First-principles data

1. NbSTe (R3m), sheet, 1-layer-thick film: DFT-LDA (remark: doubtful: it includes the strain energy of another functional's geometry) heat of formation -0.72 eV atom⁻¹
2. HfTi$_{2}$N$_{3}$ (I4/mmm): vdW-DF-cx (remark: doubtful: it includes the strain energy of another functional's geometry) heat of formation -1.97 eV atom⁻¹
3. ordered Ca$_{0.25}$Sr$_{0.75}$ (Pm-3m): DFT (PBEsol) (remark: doubtful: it includes the strain energy of another functional's geometry) heat of formation 0.02 eV atom⁻¹
4. dinickel silicide (Fm-3m): r2SCAN meta-GGA (remark: doubtful: it includes the strain energy of another functional's geometry) heat of formation -0.37 eV atom⁻¹; vs experiment: Ni2Si (Pnma): formation enthalpy = -141 kJ/mol (thermochemical value of Oelsen and Samson-Himmelstjerna)
5. ordered In$_{0.5}$Ga$_{0.5}$As$_{0.5}$P$_{0.5}$ (Pmc2$_{1}$): PBEsol+D3(BJ) (remark: doubtful: it includes the strain energy of another functional's geometry) heat of formation -0.19 eV atom⁻¹
6. ordered Sc$_{0.5}$Al$_{0.5}$N (P3m1): DFT-LDA (remark: doubtful: it includes the strain energy of another functional's geometry) heat of formation -1.76 eV atom⁻¹
7. TiMo$_{2}$Co$_{2}$Si$_{3}$ (Cmcm): r2SCAN meta-GGA heat of formation -0.54 eV atom⁻¹
8. CoNiSi$_{2}$ (Pmn2$_{1}$): WC heat of formation -0.57 eV atom⁻¹
9. B11 TiAg (P4/nmm): DFT (PBE) heat of formation -0.07 eV atom⁻¹; vs experiment: formation enthalpy = -3.199 kJ/mol, or -0.01658 eV/atom (powder, direct synthesis calorimetry)
10. ordered HfS$_{0.5}$SeTe$_{0.5}$ (Pm), sheet, 1-layer-thick film: r2SCAN+D3(BJ) heat of formation -1.41 eV atom⁻¹
11. MoN (P63/mmc): DFT (PBE) (remark: doubtful: it includes the strain energy of another functional's geometry) heat of formation -0.43 eV atom⁻¹; vs experiment: MoN (phase not stated): formation enthalpy = -70 kJ/mol
12. ordered CsBr$_{0.5}$Cl$_{0.5}$ (Fm-3m): PET-OMAD-S (machine-learned potential) heat of formation -1.93 eV atom⁻¹
13. molybdenum trioxide (P4/nmm): DFT (PBE) heat of formation -1.98 eV atom⁻¹; vs experiment: MoO3 (orthorhombic, Pnma): formation enthalpy = -745 kJ/mol (298 K)
14. yttrium niobate (P2$_{1}$): DFT (PBEsol) heat of formation -3.22 eV atom⁻¹
15. HfMn3Fe3Si5Ge (P1): PET-OMat-S (machine-learned potential) (remark: not the ground state) heat of formation -0.45 eV atom⁻¹
16. RuNiSi$_{2}$ (P4/mmm): DFT (PBEsol) heat of formation -0.53 eV atom⁻¹
17. Nb$_{3}$C$_{2}$I (P-3m1): PET-OMAD-S (machine-learned potential) heat of formation -0.45 eV atom⁻¹
18. PtPdSi$_{2}$ (Pmc2$_{1}$): PET-OMAD-S (machine-learned potential) heat of formation -0.68 eV atom⁻¹
19. GeSSe (P3m1): PET-MAD-S 1.6+D3(BJ) (machine-learned potential) heat of formation -0.26 eV atom⁻¹
20. Mo3ReS8 (Pm): PBE+D3(BJ) heat of formation -0.85 eV atom⁻¹
21. thallium gallium disulfide (P3m1): PBE+D3(BJ) heat of formation -0.40 eV atom⁻¹
22. BaPbGe$_{2}$ (C2/m): r2SCAN meta-GGA heat of formation -0.30 eV atom⁻¹
23. ordered HgS$_{0.5}$Se$_{0.5}$ (P3m1): PET-MAD-S 1.6 (machine-learned potential) heat of formation -0.23 eV atom⁻¹
24. Si6Sn5Ge (P31m): DFT (PBE) (remark: doubtful: it includes the strain energy of another functional's geometry) heat of formation 0.13 eV atom⁻¹